DFT results

| Crystal | Space group | System | expt. | Functional | Remark | Result |
|---|---|---|---|---|---|---|
| orthorhombic Pb4S2SeTe | Cmmm | - | - | AM05 | doubtful: the gap is so narrow that the bands may be crossed or inverted | calculated smallest valence-to-conduction band gap at the same k-point 0.076 eV |
| monoclinic PbSi2N4 | Cc | - | - | DFT (PBE) | - | average electron effective mass 0.24 m₀ |
| cubic Fe7Co | Im-3m | - | - | LAK | - | formation enthalpy -0.06 eV per atom |
| hexagonal CaMnN2 | P63/mmc | +1.5% isotropic strain within the (11-20) plane | - | rSCAN | - | magnetic moment per atom 0.75 μB/atom |
| tetragonal HfZrO4 | I41/a | +3% isotropic strain within the (001) plane | - | HSE06@PBE | - | calculated electronic band gap 5.68 eV |
| WSSe | - | free-standing 2D crystal, under an in-plane biaxial strain of +1.6% | - | GFN1-xTB (tight binding) | - | lowest ω_opt(Γ) (< 0 if imaginary) 208.9 1/cm |
| orthorhombic Li2MnSiO4 | Fmm2 | -0.5% isotropic strain within the (100) plane | - | DFT (PBE) | - | largest on-site spin moment 4.744 Bohr magnetons |
| γ-Si3N4 | Fd-3m | - | - | DFT (PBEsol) | - | structural energy difference relative to the I-43d form -5.73 meV per atom |
| orthorhombic ScTaV2Re2 | Imm2 | pressurized to 4 GPa | - | DFT (PBEsol) | - | DOS near E_F (about ±0.2 eV) 0.453 states/eV per atom |
| monoclinic WO3 | P21/c | - | WO3 (triclinic, P-1): density = 7.16 g/cm³ | DFT (PBEsol) | - | lattice parameter along the a axis 5.343 Å; unit-cell edge length b 5.300 Å; lattice parameter c 7.703 Å; density 7.061 g/cc; mean nearest-neighbor separation 1.810 Å; conventional unit cell angle β 90.66 deg |
| VHfTaSe6 | P3m1 | +3% biaxial strain in the (0001) plane | - | PBE+D3(BJ) | - | lattice parameter along the a axis 3.622 Å; lattice parameter c 17.63 Å; density 7.331 g/cc; mean nearest-neighbor separation 2.605 Å; minimum first-shell coordination distance d_min of Se 2.536 Å; longest center-to-vertex distance in the Se coordination polyhedron 2.653 Å |
| MoReS4 | - | free-standing 2D crystal, under an in-plane biaxial strain of -1.6% | - | CHGNet 0.3.0 (machine-learned potential) | without LO-TO splitting | highest phonon wavenumber at q = 0 (without LO–TO splitting) 407 1/cm |
| β-SnSe | - | - | SnSe (orthorhombic, Pnma): band gap = 0.9 eV | PBE0 | doubtful: the k-points may have missed a band edge, or a crossing of bands | calculated electronic band gap 1.23 eV |
| NiPt | R-3m | on the lattice of NiFe | unstrained Ni0.5Pt0.5 (alloy, Fm-3m): saturation moment per atom = 0.22 μB (average moment per atom) | DFT (PBE) | - | magnetic moment per atom 0.41 μB/atom |
| tetragonal BaFe2As2 | - | +1% isotropic strain within the (001) plane | - | DFT (PBEsol) | - | DOS near E_F (about ±0.2 eV) 0.572 states/eV per atom; elastic strain energy 1.405 meV per atom; mean in-plane stress (negative in compression) 1.317 GPa |
| monoclinic Fe5Co2MnPtNi | Pm | - | - | DFT (PBEsol) | - | volume 11.5 Å3/atom |
| rock-salt PbTe | Fm-3m | - | static permittivity = 414 (rock salt) | DFT (PBEsol) | doubtful | low-frequency dielectric constant 188.6 |
| tetragonal MnCoPt6 | P4mm | - | - | DFT (PBEsol) | - | DOS near E_F (about ±0.4 eV) 1.119 states/eV per atom; largest on-site spin moment 3.646 Bohr magnetons |
| tetragonal Sr2AlNbO6 | P4/mmm | keeping the Sr2ScNbO6 lattice | - | DFT (LDA) | - | calculated electronic band gap 0.64 eV |
| monoclinic CsRbLi4I6 | C2/m | - | - | DFT (PBE) | - | average electron effective mass 0.32 m₀ |
| trigonal ScIn3O6 | P-3m1 | - | - | DFT (PBE) | - | lattice parameter along the a axis 3.543 Å; lattice parameter c 12.55 Å; density 5.905 g/cc; mean nearest-neighbor separation 2.143 Å; minimum first-shell coordination distance d_min of O 2.046 Å; longest center-to-vertex distance in the O coordination polyhedron 2.277 Å |
| hexagonal SrO | P63/mmc | starting from the wurtzite structure | SrO (Fm-3m): formation enthalpy = -592 kJ/mol (298 K) | TPSS | - | formation enthalpy -2.72 eV per atom |
| trigonal SnPt2S6 | P-3m1 | - | - | PET-OMat-S+D3(BJ) (machine-learned potential) | - | formation enthalpy -0.50 eV per atom |
| tetragonal TiTaC2 | P4/mmm | [100] axis strained uniaxially by +2% | - | DFT (PBEsol) | - | DOS near E_F (about ±0.2 eV) 0.299 states/eV per atom; Fermi velocity averaged over the Fermi surface 6.823 10⁵ m/s; elastic strain energy 6.450 meV per atom; uniaxial stress σ (positive in tension) 9.704 GPa |